Computed values

Calculations on trigonal SrHg<sub>2</sub>P<sub>2</sub> (P-3m1) with DFT (r2SCAN) yield a V/N of 24 Å³/atom.

Calculations on monoclinic C<sub>6</sub>H<sub>10</sub>F<sub>6</sub>N<sub>2</sub>Si (P2/c) (at a pressure of 2 GPa) with DFT (LDA) yield a V/N of 8 Å³/atom. As measured, C6H10F6N2Si (P2/c) at ambient pressure has a volume of 9.40 Å³/atom (100 K, diffraction).

With DFT-PBEsol, we obtain for trigonal Co<sub>2</sub>Pd<sub>7</sub> (P-31m) a V/N of 14 Å³/atom.

With MACE-MPA-0 (machine-learned potential), we obtain for monoclinic BaSnCuSe<sub>3</sub> (P2<sub>1</sub>/m) (biaxially strained by +2% in the (010) plane) a V/N of 29 Å³/atom.

With DFT-PBEsol, we obtain for monoclinic Sr<sub>3</sub>Mg<sub>2</sub>P<sub>4</sub> (C2/m) a V/N of 24 Å³/atom.

With WC, we obtain for orthorhombic Mg<sub>3</sub>TeSe<sub>2</sub> (Immm) a V/N of 23 Å³/atom.

With DFT-PBEsol, we obtain for tetragonal Sc<sub>3</sub>Cu<sub>2</sub>Hg (P4/mmm) a V/N of 18 Å³/atom.

With DFT-PBEsol, we obtain for tetragonal Ta<sub>5</sub>Au<sub>3</sub> (P4/mmm) a V/N of 17 Å³/atom.

With PET-MAD-S 1.6 (machine-learned potential), we obtain for Sc5Zn4Al (P4/mmm) a V/N of 19 Å³/atom.

With HSE12, we obtain for hexagonal RuCo<sub>5</sub> (P-62m) (remark: doubtful: the cell isn't fully relaxed) a V/N of 13 Å³/atom.

With N12, we obtain for Nb6GaGe (Pm-3) a V/N of 17 Å³/atom.

With DFT (r2SCAN), we obtain for monoclinic La<sub>8</sub>Pd<sub>2</sub>Ag (C2/m) a V/N of 31 Å³/atom.

With optB86b-vdW, we obtain for tetragonal Sr<sub>6</sub>CTeCl<sub>6</sub> (P4/mmm) a V/N of 31 Å³/atom.

Calculations on trigonal HgAsP (P3m1) with DFT-PBEsol yield a V/N of 23 Å³/atom.

Calculations on orthorhombic YBiO<sub>2</sub>Se (Cmcm) (biaxially strained by -1.2% in the (100) plane) with hybrid DFT (HSE06) yield a V/N of 18 Å³/atom.

With DFT-PBEsol, we obtain for La3TiAl2O9 (P-3m1) (+1.5% biaxial strain in the (11-20) plane) a V/N of 11 Å³/atom.

Calculations on cubic NbAs<sub>2</sub> (Pa-3) with DFT-PBEsol yield a V/N of 21 Å³/atom. Measurements on NbAs2 (C2/m) find a volume of 18.01 Å³/atom (295 K, diffraction).

With TM, we obtain for tetragonal TaPt<sub>6</sub>Pb (P4/mmm) a V/N of 16 Å³/atom.

With DFT (r2SCAN), we obtain for hexagonal Ta<sub>2</sub>Ir<sub>3</sub>Co<sub>3</sub> (P-6m2) a V/N of 14 Å³/atom.

With DFT (LDA), we obtain for hexagonal ordered Ta<sub>0.5</sub>Nb<sub>0.5</sub>C (P-6m2) (at a pressure of 5 GPa) a V/N of 11 Å³/atom.

With DFT (LDA), we obtain for cubic MnCu<sub>3</sub>Te<sub>4</sub> (P-43m) a V/N of 23 Å³/atom.

Calculations on LaPS (Pnma) (+1.5% uniaxial strain along [100]) with PET-MAD-S 1.6 (machine-learned potential) yield a V/N of 24 Å³/atom.

With DFT (r2SCAN), we obtain for orthorhombic InGa<sub>3</sub>N<sub>2</sub>As<sub>2</sub> (Cmm2) a V/N of 18 Å³/atom.

Calculations on monoclinic Ge<sub>4</sub>Si<sub>5</sub>C<sub>3</sub> (Pm) (at a pressure of 12 GPa) with GFN1-xTB (tight binding) yield a V/N of 16 Å³/atom.

With r2SCAN+rVV10, we obtain for rhombohedral Cd<sub>2</sub>AlIn<sub>3</sub>S<sub>8</sub> (R-3m) a V/N of 22 Å³/atom.

With DFT (r2SCAN), we obtain for monoclinic PdAgCu<sub>3</sub> (C2/c) a V/N of 13 Å³/atom.

Calculations on monoclinic Sr<sub>2</sub>GeS<sub>3</sub> (C2/c) with DFT-PBEsol yield a V/N of 25 Å³/atom.

Calculations on monoclinic C<sub>6</sub>H<sub>10</sub>Se<sub>6</sub> (C2) (at a pressure of 6 GPa) with r2SCAN+D3(BJ) yield a V/N of 11 Å³/atom.

Calculations on monoclinic Pd<sub>2</sub>Au<sub>3</sub>In<sub>2</sub> (C2/m) with DFT-PBEsol yield a V/N of 17 Å³/atom.

Calculations on tetragonal Ta<sub>5</sub>Mn<sub>3</sub> (P4/mmm) (+1.5% [001] uniaxial strain) with DFT (r2SCAN) yield a V/N of 15 Å³/atom.

Calculations on tetragonal MgSc<sub>2</sub>SnO (P4/mmm) with DFT (r2SCAN) yield a V/N of 19 Å³/atom.

Calculations on orthorhombic Nb<sub>5</sub>B<sub>6</sub> (Cmmm) (biaxially strained by -1% in the (001) plane) with DFT-PBEsol yield a V/N of 10 Å³/atom.